Q: What does BEEF-vdW give for powellite (calcium molybdenum oxide)?
A: The calculated band gap is 3.40 eV.
Measurements on it find a band gap of 4.5 eV (tetragonal scheelite, single crystal, optical absorption).